{"formula": "K4Mg25", "sg": "I-43m, #217", "xc": "r²SCAN", "volume [Å³/atom]": 26.7}
{"formula": "caesium tin chloride", "sg": "Pna2_1, #33", "xc": "r2SCAN+rVV10", "computed minimum direct energy gap [eV]": 2.78, "experiment": "CsSnCl3 (Pm-3m): optical gap = 2.83 eV (at room temperature, by diffuse reflectance, on a powder)"}
{"formula": "ZrRuB(20-21) surface", "sg": "P-62m, #189", "xc": "r²SCAN", "E_vac − E_F [eV]": 3.93}
{"formula": "MgBe2(PO4)2", "sg": "P-3c1", "xc": "HSE", "computed E_gap [eV]": 7.86}
{"formula": "Ba2ZnTeO6", "sg": "R-3m, #166", "xc": "HSE", "computed E_gap [eV]": 3.98, "experiment": "band gap = 3.52 eV (12-layer polytype, powder, UV-visible absorption)"}
{"formula": "Ni4Ga4Sn(001) surface", "sg": "P4/nmm, #129", "case": "no spin", "xc": "r²SCAN", "E_vac − E_F [eV]": 4.57}
{"formula": "CsPb(301) surface", "sg": "I4_1/acd, #142", "xc": "r2SCAN+rVV10", "remark": "perhaps lowered by a distortion", "surface energy γ [J m⁻²]": 0.32}
{"formula": "ScZrN2", "sg": "I41/amd", "xc": "revTPSS", "heat of formation [eV per atom]": -2.00}
{"formula": "La6ZnSnN2", "sg": "Fm-3m, #225", "xc": "r²SCAN", "magnetic moment [μB/atom]": 0.00}
{"formula": "Cu3As", "sg": "I-43d", "case": "(100) surface", "xc": "RPBE", "H adsorption energy (RPBE) [eV]": -0.17, "RPBE adsorption energy of CH3 [eV]": 1.01, "RPBE-calculated ΔE_ads(H) − ΔE_ads(CH3) [eV]": -1.18}
{"formula": "La2AgCuO2Se2", "sg": "Pccm, #49", "xc": "HSE", "heat of formation [eV per atom]": -2.17}
{"formula": "KCo4Al2As2", "sg": "P4/mmm, #123", "xc": "r²SCAN", "volume [Å³/atom]": 16.0}
{"formula": "RuIn15Sb16", "sg": "I-4m2, #119", "xc": "r2SCAN+rVV10", "density [g/cm^3]": 5.76, "energy above the convex hull of competing phases [meV atom⁻¹]": 74, "cohesive energy [eV per atom]": 2.98, "DOS at E_F [per eV per atom]": 0.19}
{"formula": "GeTe2", "sg": "P21/c", "xc": "r2SCAN+D4", "bulk elastic modulus [GPa]": 14}
{"formula": "TlV3O8", "sg": "P2_1/m, #11", "xc": "r²SCAN", "modulus of rigidity [GPa]": 15, "elastic modulus (E) [GPa]": 39}
{"formula": "metallic silver", "sg": "Fm-3m, #225", "xc": "r²SCAN", "volume [Å³/atom]": 17.3, "experiment": "volume = 17.05 Å³/atom (293 K, diffraction)"}
{"formula": "CoRuAs2", "sg": "Pmn2_1, #31", "xc": "r²SCAN", "heat of formation [eV per atom]": -0.25}
{"formula": "Li2BiSbO6(110) surface", "sg": "P2/c, #13", "xc": "r²SCAN", "remark": "may be polar", "surface energy γ [J m⁻²]": 1.14}
{"formula": "Bi7RuO8(NO3)8", "sg": "P2, #3", "xc": "r2SCAN+rVV10", "heat of formation [eV per atom]": -0.75}
{"formula": "Pd2CuB", "sg": "Cmcm, #63", "xc": "r²SCAN", "density [g/cm^3]": 9.76, "energy above the convex hull of competing phases [meV atom⁻¹]": 65, "cohesive energy [eV per atom]": 4.71, "DOS at E_F [per eV per atom]": 0.28}
{"formula": "Cu3O4", "sg": "C2/m, #12", "xc": "r2SCAN+U", "bulk elastic modulus [GPa]": 121}
{"formula": "HgCdO2", "sg": "P4122", "xc": "HSE", "computed E_gap [eV]": 2.14}
{"formula": "GaAlSb2", "sg": "I-42d, #122", "xc": "DD-r2SCANH with spin-orbit coupling", "computed E_gap [eV]": 1.20}
{"formula": "Ba5Si4O8Cl10", "sg": "P-3m1, #164", "case": "Cl vacancy defect", "xc": "the study of a defect in DD-RSH-CAM (with r2SCAN+rVV10's lattice and size correction)", "DD-RSH-CAM donor ionisation energy E_CBM − E_D of the anion vacancy [eV]": 0.52, "min(E_T − E_V, E_C − E_T) for the deepest defect level in DD-RSH-CAM [eV]": 0.52}